First-principles data

MnHgSeTe (P3m1) was studied in hybrid DFT (HSE06) (remark: not the ground state), where its formation enthalpy equals -0.6 eV/atom.
Ga3AlAs3Sb (R3m) was studied in DFT (PBEsol), where its formation enthalpy equals -0.3 eV/atom.
Au4Sn3 (I4/mmm) was studied in PET-OMat-S (machine-learned potential), where its formation enthalpy equals -0.1 eV/atom.
CdHg3ZnS5 (R3m) was studied in optB88-vdW, where its formation enthalpy equals -0.6 eV/atom.
Within DFT (PBEsol), rhombohedral KNbO3 (R3m) is found to have a formation enthalpy of -2.6 eV/atom. In the lab, KNbO3 (orthorhombic perovskite, Amm2) shows a formation enthalpy of -1336 kJ/mol (powder, 298 K, oxide melt solution calorimetry with thermochemical cycle).
Within r²SCAN+SOC, ZrNb2WP4 (Pmm2) is found to have a formation enthalpy of -1.0 eV/atom.
Within hybrid DFT (HSE06), ZrNi4Au (F-43m) is found to have a formation enthalpy of -0.4 eV/atom.
Within MACE-MPA-0 (machine-learned potential), KSbS (P21/m) is found to have a formation enthalpy of -0.7 eV/atom.
GeSn6C (P3m1) was studied in DFT (r2SCAN), where its formation enthalpy equals 0.5 eV/atom.
Within HSE06+D3(BJ), Sc2OS2 (Cmc21) is found to have a formation enthalpy of -2.8 eV/atom.
Within hybrid DFT (HSE06), Cu2GeSe3 (P31m) (remark: doubtful: it includes the strain energy of another functional's geometry) is found to have a formation enthalpy of -0.2 eV/atom. Experiment gives Cu2GeSe3 (Cc) a formation enthalpy of -173.9 kJ/mol (powder, 298 K, EMF with a solid Cu+ electrolyte).
Within r²SCAN+rVV10, MgBe3S2Te2 (R3m) (remark: doubtful: it includes the strain energy of another functional's geometry) is found to have a formation enthalpy of -0.8 eV/atom.